First-principles data

We ran PET-MAD-S 1.6 (machine-learned potential) on V6CN5 (space group #10) (-1% biaxial strain in the (001) plane) and found that its energy relative to the unstrained cell is 2.120 meV/atom and its mean in-plane stress, positive in tension is -3.988 GPa.
When WMoS2Se2 (space group P3m1) is calculated with GFN1-xTB (tight binding), the volume is 18.1 Å³/atom.
We ran r2SCAN+D4 on a two-dimensional structure of GaInSSe (-1.5% biaxial strain in its plane) (remark: doubtful) and found that its electron affinity is 4.01 eV.
When TaNbC2 (space group Cm) is calculated with PET-MAD-S 1.6 (machine-learned potential), the volume is 11.2 Å³/atom.
We ran GGA-PBE on ScN (space group #194) (started as NiAs type) and found that its elastic Debye temperature is 783.1 K. Experimentally, ScN (Fm-3m) has a Debye temperature of 721 K.
We ran HSEsol on ScGaAl2O6 (space group R3) (+1.5% biaxial strain in the (0001) plane) and found that its calculated smallest direct gap is 5.530 eV.
When Si2GeO6 (space group #5) (-1% biaxial strain in the (001) plane) is calculated with CHGNet 0.3.0 (machine-learned potential), the volume is 13.6 Å³/atom.
We ran DFT-LDA on B4N3P (space group P3m1) and found that its density of states within about 0.2 eV of the Fermi level is 0.077 states/eV per atom.
We ran PET-MAD-S 1.6 (machine-learned potential) on alpha-Pd3Nb and found that its volume is 15.3 Å³/atom. As measured, it has a volume of 15.01 Å³/atom (diffraction).
When Li2TaVO6 (space group R3) (on the lattice of Li2TaNbO6) is calculated with GGA-PBEsol, the mean distance to the nearest neighbour is 1.862 Å and the mean distance from the V site to its 6 nearest neighbours is 1.928 Å.
When MoTiN2 (space group #174) is calculated with PW91, the density of states within about 0.4 eV of the Fermi level is 0.201 states/eV per atom.
When ZnCd2MgS4 (space group #156) (+2% uniaxial strain along [1-100]) is calculated with BLYP, the electron effective mass is 0.18 m_e.